crystal, symmetry, case, measured, method, remark, calculated band gap [eV]
InScN₂, -, "(110) slab, ~9 Å thick ({100} of the parent cubic lattice)", -, PBEsol, doubtful: the gap is so narrow that the bands may be crossed or inverted, 0.11
Ba2SO, P4/mmm, -, -, r²SCAN+D3(BJ), -, 1.88
NaBiF₄ (sodium bismuth fluoride), R-3m, "(11-20) surface plane, 4.1 Å thick layer", -, PBE0@PBE, -, 6.68
HfZrO₄ (HZO), Pmmn, "(010) surface plane, 5.4 Å thick layer", -, PBE, -, 2.57
SnGeO4, Cmmm, "(010) surface, 13.1 Å film", -, PBE, -, 0.87
GaN (gallium(III) nitride), -, "(110) slab, ca. 10 Å thick, outermost gallium exchanged for indium", -, HSE06@PBE, -, 1.16
NaNO₂ (sodium nitrite), Imm2, "(010) surface plane, 13.6 Å thick layer", "bulk NaNO2 (Imm2): optical gap 3.14 eV (single crystal, 298 K, approximate, optical absorption edge)", r2SCAN, -, 2.25
NaLaO₂ (sodium lanthanum oxide), R-3m, -, -, LDA, -, 4.04
beta-tin(IV) nitride, -, "(0001) surface plane, 6.9 Å thick layer", "bulk Sn3N4 (γ, spinel, Fd-3m): band gap 1.55 eV", PBE, -, 0.22
CoSi₂ (cobalt disilicide), -, "(110) slab, ca. 11 Å thick, outermost silicon exchanged for copper", -, WC, -, 0.00
ZnHg₄Se₅, R3m, "(11-20) surface plane, 6.4 Å thick layer", -, PBE, -, 0.88
Sb₂SeTe₂, R3m, "two-dimensional (2D) nanosheet, 2 ML", "bulk Sb2SeTe2 (alloy, R-3m): band gap 0.24 eV (300 K, infrared transmission)", PBE+D3(BJ), -, 0.36
delafossite copper indium oxide, R-3m, "(11-20) surface plane, 8.4 Å thick layer", -, HSE06+D3(BJ), -, 1.34
TiVO4, Pmn21, "(010) surface, 3.7 Å film", -, HSE06+D3(BJ)-ATM, "doubtful: the step to a band edge, which was taken from another method's bands, may not hold here", 2.46
Al₄InP₂As₃, R3m, "(11-20) surface plane, 4.0 Å thick layer", -, PBE, -, 2.00
Ge₂SiC, P3m1, "(11-20) surface plane, 3.5 Å thick layer", -, r2SCAN, -, 0.55
orthorhombic tantalum(V) nitride, -, -, -, PBEsol, -, 1.14
sphalerite-type zinc telluride, -, "(110) surface plane, 8.5 Å thick layer", bulk ZnTe (F-43m): band gap 2.26 eV (298 K), LDA, -, 1.85
MgCdS2, P3m1, -, -, HSE06, -, 2.98
ZnMgO₂, Cm, -, "ZnMgO2 (alloy, P63mc): band gap 4.5 eV (film)", HSE06@PBE, -, 3.73
NaCl-type barium sulphide, -, "(001) surface plane, 12.9 Å thick layer", "bulk BaS (Fm-3m): band gap 3.81 eV (an indirect gap, at an unstated temperature)", HSE06@PBE, -, 3.06
MoWS₃Se, Cm, "two-dimensional (2D) nanosheet, 2 ML", -, PBE0@PBE, -, 2.33
cubic tricesium hexafluoroaluminate, -, "(110) surface plane, 9.8 Å thick layer", -, r2SCAN, -, 5.76
CaBrCl (calcium bromide chloride), P2/m, -, -, LDA, -, 4.52